| compound | space group | case | theory | result | lab value |
|---|---|---|---|---|---|
| Sn2MgPbLi2O8 | P43212, tetragonal | - | DFT-r2SCAN | heat of formation -1.91 eV atom⁻¹ | - |
| Zn5I2O12 | R-3, rhombohedral | - | DFT-r2SCAN | calculated density 6.11 g/cm³; energy above the convex hull of competing phases -14 meV atom⁻¹; E_coh 3.32 eV atom⁻¹ | - |
| FePd | P4/nmm | - | DFT-r2SCAN | magnetization M 1.70 μB per atom | FePd (disordered fcc, Fm-3m): saturation moment per atom = 1.5 μB (298 K, atomically disordered) |
| TaNF2 | Pnma, orthorhombic | - | r²SCAN+rVV10 | bulk elastic modulus 74 GPa | - |
| Ti8Hf3GdO23F | P1, triclinic | - | DFT-r2SCAN | heat of formation -3.50 eV atom⁻¹ | - |
| Ba7Ca8NiO32 | P1, triclinic | - | PBE0 | volume 14.8 A^3/atom | - |
| Ni2VTa3 | Fmm2, orthorhombic | (100) facet | DFT-r2SCAN | E_vac − EF 4.26 eV | - |
| GaMgLiCs3As3 | Aem2, orthorhombic | - | HSE06+D3 | magnetization M 0.00 μB per atom | - |
| TiSc2CO2 | P63/mmc, hexagonal | - | DFT-r2SCAN | calculated density 4.54 g/cm³; energy above the convex hull of competing phases 281 meV atom⁻¹; E_coh 6.59 eV atom⁻¹; N(EF) 0.04 per eV per atom | - |
| Sn6Hf17BiO48 | P2, monoclinic | - | DFT-HSE06 | computed VBM–CBM gap 1.79 eV | - |
| ordered In0.875Ga0.125P | F-43m, cubic | (100) facet | r²SCAN+rVV10 | surface energy per unit area 1.11 J/m² | - |
| Al3BaLiN4 | P-1, triclinic | - | DFT-HSE06 | heat of formation -1.17 eV atom⁻¹ | - |
| InKTe2 | I4/mcm, tetragonal | (110) facet | r²SCAN+rVV10 | surface energy per unit area 0.31 J/m² | - |
| NbAg2RbS4 | I222, orthorhombic | - | DFT-r2SCAN | calculated density 4.15 g/cm³; energy above the convex hull of competing phases 43 meV atom⁻¹; E_coh 3.94 eV atom⁻¹ | - |
| AlCo6Ge | P4/mmm, tetragonal | - | DFT-r2SCAN | average vacancy-set energy 1.07 eV | - |
| beta-Ta | P42/mnm | - | DFT-PBEsol | volume 18.1 A^3/atom | Ta (P-421m): volume = 18.44 Å³/atom (295 K, diffraction) |